Computed values

Task: estimate the DFT (PBEsol) result for Cr3ZrCN3 (P3m1) (using the Cr3RuCN3 cell parameters).
Answer: electronic DOS in a window of about ±0.2 eV centered on the Fermi energy 0.661 states/eV per atom

Task: estimate the DFT (PBEsol) result for Hf2ZrTiSi4 (Pm) (+2.25% shear strain between [010] and [001]).
Answer: calculated energy gap 0.0 eV

Task: estimate the PBE+U result for Gd2MoC2 (Pnma).
Answer: V/N 18 Å³ per atom

Task: estimate the DFT (PBE) result for CdZn5S5Se (P3m1) ((10-10) biaxial strain, ε_∥ = +1.6%, ε_⊥ = 0).
Answer: ⟨d_NN⟩ 2.407 Å, minimum first-shell distance around Se 2.465 Å and maximum first-shell bond length around selenium 2.511 Å

Q: What does MACE-MPA-0 (machine-learned potential) give for Pb5C4Ge (R3m) (at 6 GPa)?
A: The V/N is 20 Å³ per atom.

Task: estimate the DFT (PBEsol) result for a two-dimensional crystal of Zr3Cl4F2.
Answer: hole effective mass (harmonic mean over directions) 0.495 mₑ

Q: What does r2SCAN meta-GGA give for Sn2CSi (P2_1/m)?
A: The formation energy from the elements is 0.5 eV atom⁻¹.

Task: estimate the DFT-LDA result for tetragonal zirconium(IV) oxide (+1.2% [110] uniaxial strain).
Answer: strain energy E_s 2.233 meV atom⁻¹ and uniaxial tensile stress (negative in compression) 5.526 GPa

Q: What does PW91 give for B20 CoSi (P213)?
A: The V/N is 11 Å³ per atom.

Task: estimate the r2SCAN meta-GGA result for Y2InGaS6 (P-6m2) (at 6 GPa).
Answer: unit-cell parameter a 4.137 Å, c lattice constant 14.98 Å, density 4.149 g/cm³, ⟨d_NN⟩ 2.473 Å, minimum first-shell distance around S 2.338 Å and maximum first-shell bond length around sulfur 2.727 Å

Task: estimate the r2SCAN meta-GGA result for B2 TiRu (Pm-3m) (+3.6% biaxial strain in the (111) plane).
Answer: electronic DOS in a window of about ±0.2 eV centered on the Fermi energy 0.241 states/eV per atom, ⟨v_F⟩ 6.424 10⁵ m/s, strain energy E_s 39.55 meV atom⁻¹ and average in-plane stress (σ_xx + σ_yy)/2 (tensile > 0) 11.83 GPa

Task: estimate the MACE-MPA-0 (machine-learned potential) result for wurtzite CuCl (P63mc).
Answer: bulk modulus B 37 GPa
Measurements on CuCl (F-43m) find a bulk modulus of 38.1 GPa (powder, high-pressure neutron diffraction).

Q: What does MACE-MPA-0 (machine-learned potential) give for ZrTiCu2 (P4mm)?
A: The V/N is 16 Å³ per atom.

Q: What does PBE+U give for Cs3Fe2O4 (Cmcm)?
A: The total magnetic moment per atom is 0.8 μB per atom.

Q: What does MACE-MPA-0 (machine-learned potential) give for Zn6Te5O (P31m)?
A: The elastic stiffness constant C44 is 17.35 GPa, the Poisson's ratio (Voigt–Reuss–Hill average) is 0.316, the longitudinal wave speed c_L in a polycrystal is 3.728 km s⁻¹, the shear sound speed (polycrystalline) is 1.933 km s⁻¹ and the Debye characteristic temperature from elastic data is 218.4 K.

Task: estimate the PET-MAD-S 1.6 (machine-learned potential) result for ordered In0.5Ga0.5Sb (P3m1).
Answer: min. optical phonon freq. at Γ (imag. as negative) 41.23 cm-1

Q: What does r2SCAN meta-GGA give for antifluorite magnesium methanide?
A: The V/N is 13 Å³ per atom.

Task: estimate the DFT (PBEsol) result for CaMg2Bi2 (P-3m1) (-1.5% [11-20] uniaxial strain).
Answer: unit-cell parameter a 4.733 Å, c lattice constant 7.616 Å, density 5.752 g/cm³, ⟨d_NN⟩ 2.972 Å, minimum first-shell distance around Bi 2.902 Å and maximum first-shell bond length around bismuth 3.280 Å
In experiments on unstrained CaMg2Bi2 (Al2CaSi2 type, P-3m1), the density is 5.8 g/cm³ (direct density measurement). In experiments on unstrained CaMg2Bi2 (CaAl2Si2 type, trigonal, P-3m1), a = 4.733, c = 7.678 Å (300 K, neutron powder diffraction).

Q: What does HSE06@PBE give for Zn3SO2 (Cmc21) (+1.5% biaxial strain in the (001) plane, other dimensions held)?
A: The calculated E_g (direct) is 2.549 eV.

Task: estimate the BLYP result for ordered Si0.5Ge0.5 (P-3m1) (+0.8% isotropic strain within the (11-20) plane).
Answer: strain energy E_s 1.241 meV atom⁻¹ and average in-plane stress (σ_xx + σ_yy)/2 (tensile > 0) 1.054 GPa

Q: What does revPBE give for ReRu3 (P63/mmc) (+1.5% biaxial strain in the (10-10) plane)?
A: The electronic DOS in a window of about ±0.2 eV centered on the Fermi energy is 0.719 states/eV per atom.

Q: What does DFT (PBEsol) give for ordered Hg0.5Zn0.5Se0.5Te0.5 (P2) (-1.5% isotropic strain within the (001) plane)?
A: The V/N is 25 Å³ per atom.

Task: estimate the DFT (PBEsol) result for Al5InAs3P3 (P1).
Answer: V/N 22 Å³ per atom

Q: What does rev-vdW-DF2 give for ordered Sn0.25Ge0.75Se (Pm) (+2% [100] uniaxial strain)?
A: The V/N is 25 Å³ per atom.

Q: What does PET-OMat-S (machine-learned potential) give for A-type lutetium sesquioxide (P-3m1)?
A: The V/N is 13 Å³ per atom.
In the lab, Lu2O3 (I213) shows a volume of 14.02 Å³/atom (diffraction).

Q: What does PET-OMAD-S (machine-learned potential) give for Sc2Pt3Si2 (Pbam) (+1.5% isotropic strain within the (010) plane)?
A: The V/N is 16 Å³ per atom.
In experiments on unstrained Sc2Pt3Si2 (Pbam), the volume is 15.87 Å³/atom (298 K, diffraction).

Task: estimate the MACE-MPA-0 (machine-learned potential) result for LaRh2InSn (I4mm) (remark: without LO-TO splitting).
Answer: maximum zone-center phonon frequency (no LO-TO splitting) 202 cm-1

Q: What does PET-OMAD-S (machine-learned potential) give for Zn6GaSb (P-6m2)?
A: The V/N is 17 Å³ per atom.

Q: What does r2SCAN meta-GGA give for ordered Ga0.5Al0.5N (R3m) (R3m site ordering, fraction of unlike pairs = 25%)?
A: The V/N is 11 Å³ per atom.

Task: estimate the rVV10 result for InAlP2 (P-4m2).
Answer: calculated energy gap 1.3 eV
When Al0.5In0.5P (alloy, F-43m) is measured, the smallest direct gap is 2.69 eV (film, 5 K).

Q: What does GW (G0W0@LDA) give for HfSnS3Se (P3m1)?
A: The calculated E_g (direct) is 1.938 eV.

Task: estimate the RPBE result for cubic perovskite barium iridium trioxide.
Answer: electronic DOS in a window of about ±0.2 eV centered on the Fermi energy 0.882 states/eV per atom and spin polarization around the Fermi energy -26.33 %